FePd2Pt in Pmmm, on the lattice of FeCo2Pt
functional: DFT-PBEsol
average nearest-neighbor distance: 2.512 angstrom
mean Pd-site bond distance (CN = 12): 2.565 angstrom

Nb3Pt2Al7 in No. 69
functional: DFT-PBEsol
crystallographic density D_x: 7.596 g/cm^3
average nearest-neighbor distance: 2.742 angstrom
lattice constant a: 5.562 angstrom
length of lattice vector b: 8.108 angstrom
lattice parameter c: 16.63 angstrom
mean Pt-site bond distance (CN = 12): 2.811 angstrom

ordered Zr0.5Ti0.5Pb in No. 51, uniaxial [100] strain of +1%
functional: DFT (LDA)
lattice constant a: 8.346 angstrom
length of lattice vector b: 4.086 angstrom
lattice parameter c: 5.019 angstrom
crystallographic density D_x: 10.74 g/cm^3
average nearest-neighbor distance: 2.921 angstrom
shortest Ti nearest-neighbour distance: 2.921 angstrom

Cr4AlSnC2 in No. 187, (0001) biaxial strain, ε_∥ = +2.4%, ε_⊥ = 0
functional: DFT-PBEsol
density of electronic states g(E) within roughly 0.2 eV on either side of the Fermi level: 0.947 states/eV per atom
spin polarisation near the Fermi level: 12.51 %
maximum site-projected spin moment: 0.724 μ_B
total energy per atom referenced to zero strain: 15.54 meV/atom
direction-averaged in-plane stress σ_ip (positive for tension): 7.721 GPa

α-trisilicon tetranitride, (0001) biaxial strain, ε = +1%
functional: PET-OMat-S (machine-learned potential)
volume: 10.8 Å³ per atom
observed: unstrained Si3N4 (P31c): volume = 10.49 Å³/atom (diffraction)

TiSn in No. 194
functional: rev-vdW-DF2
volume: 27.4 Å³ per atom

NiBi in P63/mmc, on the lattice of NiSb
functional: DFT-PBEsol
density of electronic states g(E) within roughly 0.2 eV on either side of the Fermi level: 0.522 states/eV per atom
mean Fermi velocity ⟨v_F⟩: 6.998 10⁵ m/s
maximum site-projected spin moment: 0.000 μ_B

CaBe2As2 in No. 164, +2% [0001] uniaxial strain, lateral dimensions fixed
functional: GW (G0W0 from PBEsol)
calculated lowest direct bandgap: 2.118 eV

TiS2 in P-3m1
functional: r²SCAN+rVV10
lowest zone-center optical phonon frequency (negative if imaginary): 148.5 1/cm

zirconium nickel stannide half-Heusler
functional: DFT-PBE
Poisson's ratio (Hill): 0.255
longitudinal sound velocity v_l (polycrystalline): 5.410 km s⁻¹
shear sound speed (polycrystalline): 3.101 km s⁻¹
Θ_D (elastic): 381.7 K
observed: Poisson's ratio = 0.249 (half-Heusler, polycrystal, hot-pressed), Debye temperature = 398 K (from elastic constants, speeds of sound)

NbNi2Zn in No. 123
functional: rSCAN
density of electronic states g(E) within roughly 0.2 eV on either side of the Fermi level: 0.531 states/eV per atom
mean Fermi velocity ⟨v_F⟩: 4.333 10⁵ m/s

Ba3CaH8 in Pm-3m
functional: PET-MAD-S 1.6+D3(BJ) (machine-learned potential)
G_VRH: 26.96 GPa
E_VRH: 62.39 GPa
elastic constant C11: 59.92 GPa
elastic constant C12: 15.53 GPa
elastic constant C44: 30.71 GPa
Poisson's ratio (Hill): 0.157

WMoP2As2 in Cm, +1% biaxial strain in the (100) plane
functional: PET-OMAD-S (machine-learned potential)
total energy per atom referenced to zero strain: 2.850 meV/atom
direction-averaged in-plane stress σ_ip (positive for tension): 3.010 GPa

magnesium metasilicate in No. 12, (001) biaxial strain, ε = +3%
functional: DFT-PBEsol
hole eff. mass (directional harmonic avg.): 2.788 mₑ
total energy per atom referenced to zero strain: 15.14 meV/atom
direction-averaged in-plane stress σ_ip (positive for tension): 7.838 GPa

La3Ta2N3O4 in I-4m2
functional: HSE03
calculated energy band gap: 0.00 eV

Zn6Se5Te in No. 156
functional: DFT (LDA)
calculated lowest direct bandgap: 0.621 eV